HSE06@PBE gives a neutral gallium vacancy defect (site 2 of 3) in rhombohedral InGa5N6 [No. 146] (24-atom host supercell) (remark: doubtful) a calculated largest gap near EF of 0.855 eV. DFT-LDA predicts that triclinic Na2H6SeSO10 [No. 1] has a calculated largest gap near EF of 3.900 eV and a calculated HOMO-LUMO gap of 3.900 eV. r2SCAN+rVV10 predicts that a neutral nitrogen vacancy defect (site 1 of 3) in rhombohedral Sc4InN5 [No. 166] (30-atom host supercell) has a calculated largest gap near EF of 0.621 eV and a calculated HOMO-LUMO gap of 0.000 eV. HSE06 hybrid DFT predicts that Hf substituting for In (site 1 of 2) in In2AlP3 [P3m1] (1 in 8) (remark: doubtful: the run may have ended in a false, metastable or unconverged electronic or spin state) has a calculated largest gap near EF of 1.884 eV, a total spin magnetic moment of the cell of 0.000 Bohr magnetons and a largest on-site spin moment of 0.000 Bohr magnetons. HSEsol predicts that a neutral aluminum vacancy defect (site 2 of 2) in orthorhombic GaAl3N4 [No. 21] (32-atom supercell under -2.4% (110) biaxial strain ({100} of the parent cubic lattice)) (remark: doubtful: the run may have ended in a false, metastable or unconverged electronic or spin state) has a calculated largest gap near EF of 3.169 eV, a calculated HOMO-LUMO gap of 0.000 eV, a total spin magnetic moment of the cell of 0.000 Bohr magnetons and a largest on-site spin moment of 0.000 Bohr magnetons. In experiments on Al0.75Ga0.25N (alloy, wurtzite, P63mc), the band gap is 5.25 eV (film, 300 K, deep-UV photoluminescence). PW91 predicts that substitutional bismuth on the tin site in orthorhombic SnSiO4 [No. 65] (site fraction 1/8) (remark: doubtful: the moment doesn't fit the electron count, so bands are partly filled on this k-mesh) has a calculated largest gap near EF of 1.051 eV and a calculated HOMO-LUMO gap of 0.000 eV. HSEsol predicts that substitutional carbon on the nitrogen site (next to 4 In, 1 Sc and 1 Y) in tetragonal YScInN3 [No. 107] (site fraction 1/15) (remark: doubtful) has a calculated largest gap near EF of 0.660 eV. HSEsol gives a neutral aluminum vacancy defect (next to 3 As and 1 P) in rhombohedral Al2PAs [No. 160] (64-atom supercell under +1% (0001) biaxial strain ({111} of the parent cubic lattice)) a calculated largest gap near EF of 0.977 eV, a calculated HOMO-LUMO gap of 0.594 eV, a total spin magnetic moment of the cell of 3 Bohr magnetons and a largest on-site spin moment of 0.281 Bohr magnetons.